Computed values

Calculations on orthorhombic InTaO$_4$ (Cmmm) with PBEsol yield a volume of 12 Å³ per atom. Experiment gives InTaO4 (P2/c) a volume of 11.98 Å³/atom (diffraction).
Calculations on K2NiF4-type Ba$_2$SnO$_4$ (ε$_{biax}$ = +0.8% in the (001) plane) with PET-OMat-S (machine-learned potential) yield an energy relative to the unstrained cell of 1.124 meV/atom and a mean in-plane stress, positive in tension of 1.305 GPa.
With PBEsol, we obtain for orthorhombic Mo$_3$AlGa$_2$Sb$_3$ (Fmm2) (ε$_{biax}$ = -0.8% in the (100) plane) a calculated band gap of 0.0 eV.
Calculations on CsKZn2P2 (P-3m1) with TASK yield a calculated smallest direct gap of 2.468 eV.
With r2SCAN, we obtain for monoclinic CaO$_2$ (C2/c) a highest zone-centre vibration of the computed cell of 892.4 cm⁻¹.
Calculations on cubic TaC (uniaxially strained by +3% along [110]) with PET-OMAD-S (machine-learned potential) yield an energy relative to the unstrained cell of 9.808 meV/atom and a uniaxial stress, positive in tension of 9.973 GPa.
With SOGGA, we obtain for tetragonal CaSn$_2$As (P4/mmm) (constrained to the CaSn$_2$Sb lattice) a density of states within about 0.2 eV of the Fermi level of 0.548 states/eV per atom and a mean Fermi velocity of 6.861 10⁵ m/s.
Calculations on tetragonal NbPtAl$_2$ (P4/mmm) (uniaxially strained by +1.5% along [001]) with WC (remark: doubtful) yield an energy relative to the unstrained cell of 0.382 meV/atom.
With BEEF-vdW, we obtain for orthorhombic TiPd martensite (ε$_{biax}$ = -1.2% in the (100) plane) (remark: without LO-TO splitting) a highest zone-center phonon frequency of 234 cm⁻¹.
Calculations on trigonal Sn$_2$ZnSSe$_2$ (P3m1) with r2SCAN+rVV10+SOC yield a formation energy of -0.5 eV per atom.
Calculations on tetragonal Ba$_3$AlO$_4$F (I4/mcm) with r2SCAN yield a volume of 17 Å³ per atom.
Calculations on cubic MgSc$_2$O$_4$ (Fd$\bar{3}$m) with rigid-ion Morse (force field) yield a volume of 12 Å³ per atom.